Calculated properties

Calculations on Mn2NiPd (P4/mmm) with DFT (r2SCAN) yield a net moment of 0.00 μB/atom.
With DFT (r2SCAN), we obtain for EuIn2Si2 (P4mm) (+2.4% uniaxial strain along [001]) a net moment of 1.39 μB/atom.
With SCAN, we obtain for Ba2RuTaO6 (P4/mmm) (+1% isotropic strain within the (001) plane) a net moment of 0.00 μB/atom.
Calculations on Mn4CdO8 (C2/m) with revPBE yield a net moment of 0.12 μB/atom.
With HSEsol, we obtain for a sheet of MnFeSSe (+1.2% uniaxial strain in its plane, at right angles to a shortest lattice vector) (remark: doubtful) a net moment of 0.25 μB/atom.
With DFT (r2SCAN), we obtain for MnFeCo2Ni4 (Pmm2) a net moment of 1.54 μB/atom.
With DFT (PBEsol), we obtain for Ni2AgAl (Fm-3m) (at the lattice parameters of Ni2GaAl) a net moment of 0.00 μB/atom.
Calculations on FeCu3 (P4/mmm) with r2SCAN+rVV10 yield a net moment of 0.00 μB/atom.
With DFT-LDA, we obtain for MoVTe4 (P-6m2) (+1.5% biaxial strain in the (0001) plane) a net moment of 0.12 μB/atom.
Calculations on Pd2Co7Sn3 (P3m1) with DFT (PBEsol) yield a net moment of 0.75 μB/atom.
Calculations on MnCo7 (P4/mmm) (+3% biaxial strain in the (001) plane) with DFT (PBEsol) yield a net moment of 1.86 μB/atom.
With DFT (r2SCAN), we obtain for Sr2MnGa2O6 (Cmce) a net moment of 0.45 μB/atom.
As measured, unstrained FeBr2 (P-3m1) has a saturation moment per atom of 1.416 μB (in a saturating field, 4.2 K, magnetization above the metamagnetic transition at 3.15 T). Calculations on CdI2-type ferrous bromide (ε_[11-20] = +2%, uniaxial) with hybrid DFT (HSE06) yield a net moment of 1.33 μB/atom.
Calculations on ScCrB2O6 (R-3) with PBE+U yield a net moment of 0.30 μB/atom.
With DFT (r2SCAN), we obtain for rhombohedral dichromium trisulfide (remark: not the ground state) a net moment of 1.20 μB/atom.
With DFT (PBE), we obtain for BeLaMn12 (Fm-3c) a net moment of 0.00 μB/atom.
With revPBE, we obtain for Fe3Zn4 (C2/m) a net moment of 0.93 μB/atom.
Calculations on a sheet of VCl3 (+4.5% biaxial strain in its plane) with DFT (PBE) yield a net moment of 0.50 μB/atom.
Calculations on FeO (P42/mmc) (on the lattice of CuO) with DFT (r2SCAN) yield a net moment of 2.00 μB/atom.
Calculations on MnFeP2O6 (Cm) with DFT (PBE) yield a net moment of 0.93 μB/atom.
Calculations on ErNb (P-6m2) with r2SCAN+D3(BJ) yield a net moment of 1.41 μB/atom.
With WC, we obtain for Sr2RuPbO6 (I4/m) a net moment of 0.23 μB/atom.
Calculations on CdV3O7 (R-3) with DFT (r2SCAN) yield a net moment of 0.00 μB/atom.
With DFT (PBE), we obtain for CrN (I4/mmm) (+1.2% biaxial strain in the (001) plane) a net moment of 0.00 μB/atom.
With revTPSS, we obtain for Co9Pt2Pd (P4/mmm) a net moment of 1.46 μB/atom.
Calculations on Bi2RuFeO6 (R3) (+3% equibiaxial strain in (0001), other strain components zero) with DFT (r2SCAN) yield a net moment of 0.48 μB/atom.
With DFT (PBEsol), we obtain for TlMnF4 (P-43m) a net moment of 0.00 μB/atom.
Calculations on Fe3Co2Cu7 (P-4m2) (at 16 GPa) with DFT (PBEsol) yield a net moment of 0.92 μB/atom.
Calculations on Ni2Mn2O7 (Fd-3m) with PBE+U yield a net moment of 0.73 μB/atom.
With DFT (PBEsol), we obtain for MnPd2 (Pnma) (+1% isotropic strain within the (001) plane) a net moment of 0.00 μB/atom.
Calculations on Mn3Fe2Ni5 (P4/mmm) (+0.75% isotropic strain within the (001) plane) with DFT-LDA yield a net moment of 1.95 μB/atom.
With DFT-LDA, we obtain for Co3Fe (Pm-3m) a net moment of 1.78 μB/atom.